Q: What does r2SCAN+rVV10 give for BaSr2CaZr2Ti2O12 in R3m?
A: The calculated direct gap Eg,dir is 2.973 eV.

Q: What does mTASK give for In₅AlP₅As in P3m1, no. 156 (same cell size and shape as Ga₅AlP₅As)?
A: The calculated direct gap Eg,dir is 2.272 eV.

Task: estimate the DSH result for Na₄K₂I₅Cl in C2/m, no. 12 (shear strain of +3.6% between the [010] and [001] directions) (remark: doubtful: the differences between the cells may be largely numerical noise or rounding).
Answer: calculated direct gap Eg,dir 5.892 eV

Q: What does HSEsol give for Se in P2₁, no. 4?
A: The calculated direct gap Eg,dir is 1.133 eV.
Experiment gives Se (P3221) a smallest direct gap of 1.95 eV (at an unstated temperature).

Task: estimate the HSE06 result for ZnGa₂SnO₆ in R3, no. 146.
Answer: calculated direct gap Eg,dir 3.804 eV

Q: What does GLLB-SC give for CdSiSbAs in I212121?
A: The calculated direct gap Eg,dir is 0.540 eV.

Task: estimate the mBJ result for Zn₅SeTe₄ in Cm, no. 8 (uniaxially strained by +1% along [001]).
Answer: calculated direct gap Eg,dir 2.262 eV

Q: What does HSE06@PBE give for Ba₂YTaO₆ in P4/mmm, no. 123?
A: The calculated direct gap Eg,dir is 2.599 eV.
Experiment gives Ba2YTaO6 (Fm-3m) a band gap of 4.6 eV (powder, diffuse reflectance).

Task: estimate the HSE06 result for Mg₃Sn₃Se₂Te₄ in C2/m, no. 12.
Answer: calculated direct gap Eg,dir 0.744 eV

Q: What does HSE06 give for KYIn₂Cl₆ in R3, no. 146?
A: The calculated direct gap Eg,dir is 4.800 eV.

Q: What does PBEsol+D3(BJ) give for KH3NBr in P21?
A: The calculated direct gap Eg,dir is 4.187 eV.

Q: What does PBEsol give for Rb₄SnPb₃Br₁₂ in I4/m, no. 87?
A: The calculated direct gap Eg,dir is 1.343 eV.

Q: What does HSE06 give for GaAl₄AsSb₄ in Imm2, no. 44 (3 GPa)?
A: The calculated direct gap Eg,dir is 1.422 eV.

Task: estimate the B1WC result for Sr3SnSe in Pm-3m.
Answer: calculated direct gap Eg,dir 0.577 eV

Task: estimate the DD-RSH-CAM result for SbCl3 in Ama2.
Answer: calculated direct gap Eg,dir 5.164 eV

Q: What does evGW0@r2SCAN give for AgH4C2N3Se2 in P21/c?
A: The calculated direct gap Eg,dir is 3.759 eV.

Task: estimate the TPSSh result for LiAgB₂S₄ in I4̄, no. 82 (shear strain of +1.12% between the [110] and [001] directions).
Answer: calculated direct gap Eg,dir 3.247 eV

Q: What does M06-SX give for Cd6MgZnS6Se2 in Fmm2 (+2.4% biaxial strain in the (010) plane)?
A: The calculated direct gap Eg,dir is 1.960 eV.

Task: estimate the r2SCANh result for Al4NP2As in Pm (on the lattice of Ga4NP2As).
Answer: calculated direct gap Eg,dir 0.605 eV

Task: estimate the LDA result for C₂₈H₁₆S₂ in P2₁/c, no. 14 (6 GPa).
Answer: calculated direct gap Eg,dir 1.782 eV

Q: What does TPSSh give for Cs₂LiRhF₆ in Fm3̄m, no. 225?
A: The calculated direct gap Eg,dir is 3.478 eV.

Q: What does LDA give for KF₅ in I4₁/amd, no. 141?
A: The calculated direct gap Eg,dir is 1.153 eV.

Task: estimate the GW (G₀W₀@PBE) result for AlAs.
Answer: calculated direct gap Eg,dir 2.706 eV
Experimentally, it has a smallest direct gap of 3.02 eV (300 K).

Q: What does PBEsol give for AcLaTl₂Te₃Se in C2/m, no. 12 (+1% equibiaxial strain in (001))?
A: The calculated direct gap Eg,dir is 1.321 eV.

Task: estimate the HSE06 result for Sr₂Ca₂SiGe in Imma, no. 74.
Answer: calculated direct gap Eg,dir 1.002 eV

Q: What does sX-LDA give for HfZrPtS₆ in P3m1, no. 156?
A: The calculated direct gap Eg,dir is 1.597 eV.

Q: What does HISS give for La2Ni2O7 in Fd-3m?
A: The calculated direct gap Eg,dir is 1.788 eV, the hole conductivity effective mass (directional harmonic mean) is 0.795 m0, the G_VRH is 98.34 GPa, the Hill-averaged Young's modulus is 253.5 GPa, the single-crystal elastic constant C11 is 299.9 GPa and the single-crystal elastic constant C12 is 150.4 GPa.

Q: What does GW (G₀W₀@r2SCAN) give for GeS2 in P21/c?
A: The calculated direct gap Eg,dir is 3.999 eV.

Q: What does SOGGA11 give for BaTi2O5 in Pnma (+1.6% uniaxial strain along [010], other dimensions held)?
A: The calculated direct gap Eg,dir is 3.116 eV.

Task: estimate the HSE06 result for B₅PAs₃Sb in R3m, no. 160 (+2% equibiaxial strain in (101̄0)).
Answer: calculated direct gap Eg,dir 2.158 eV, energy relative to the unstrained structure 12.04 meV/atom and direction-averaged in-plane stress σip (positive for tension) 6.705 GPa

Task: estimate the HSE06 result for Cu₃AgZn₂Si₂S₈ in C2, no. 5.
Answer: calculated direct gap Eg,dir 2.463 eV

Q: What does HSE06 give for MgY₂HfO₆ in R3̄, no. 148?
A: The calculated direct gap Eg,dir is 6.254 eV and the hole conductivity effective mass (directional harmonic mean) is 1.361 m0.